| Formula | Space group | Case | Functional | Remark | Result | measured |
|---|---|---|---|---|---|---|
| Pb₂ZrBaSe₇ | Imma | - | PBE | doubtful: it includes the strain energy of another functional's geometry | E_f -0.76 eV atom⁻¹ | - |
| PbCs₂GeI₆ | P4/mmm | under 3 GPa | PBE | - | computed lowest direct bandgap 0.350 eV | - |
| SbO2 | I41/amd | - | r2SCAN | doubtful | relative energy E_rel (reference: C2/c structure) 310.6 meV atom⁻¹ | - |
| diamond-cubic Ge | Fd-3m | - | GFN1-xTB (tight binding) | without LO-TO splitting | highest phonon wavenumber at q = 0 (without LO–TO splitting) 228 cm⁻¹ | highest zone-centre phonon 300.6 cm⁻¹ (diamond, Raman) |
| NbTiCN | P4/mmm | at the lattice parameters of HfNbCN | PBEsol | without LO-TO splitting | highest phonon wavenumber at q = 0 (without LO–TO splitting) 526 cm⁻¹ | - |
| W4S5Se3 | Cm | +1% uniaxial strain along [001] | PBE+D3(BJ) | - | volume 18.4 Å³/atom | - |
| LiNbO3-type manganese titanate | - | biaxially strained by -1.5% in the (0001) plane | PBEsol | - | maximum local spin moment 3.988 μ_B; E(ε) − E(0) 4.647 meV atom⁻¹; half-trace of the in-plane stress tensor (compression negative) -4.374 GPa | unstrained MnTiO3 (R3c): ordered moment 3.9 μB (for Mn, at 2 K, by neutron diffraction) |
| TiZr₂Hf₃N₆ | C2/m | under uniaxial strain of +1.2% in the [001] direction | PET-OMAD-S (machine-learned potential) | - | volume 11.3 Å³/atom | - |